Simulation summary

compound, space group, system, experiment, method, result
cubic BaSnO3, Pm-3m, +0.75% uniaxial strain along [110], "unstrained BaSnO3 (cubic perovskite, Pm-3m): density 7.23 g/cm³ (calculated from measured lattice constant)", PBEsol, volumetric mass density 7.173 g/cc; mean nearest-neighbour (NN) spacing 2.232 Å; smallest first-neighbour distance of oxygen 2.058 Å; distance from O to its farthest first-shell neighbor 2.068 Å; mean transverse normal strain -0.173 %
beta-SnF2, P212121, -, "a = 4.989, b = 5.139, c = 8.478 Å (diffraction, on the paper's own axes); SnF2 (C2/c): density 4.85 g/cm³ (293 K)", rev-vdW-DF2, "volumetric mass density 5.023 g/cc; mean nearest-neighbour (NN) spacing 2.147 Å; lattice parameter a 4.672 Å; b 5.382 Å; c 8.240 Å; ⟨d_NN⟩ (Sn site, 2-fold coordination) 2.150 Å"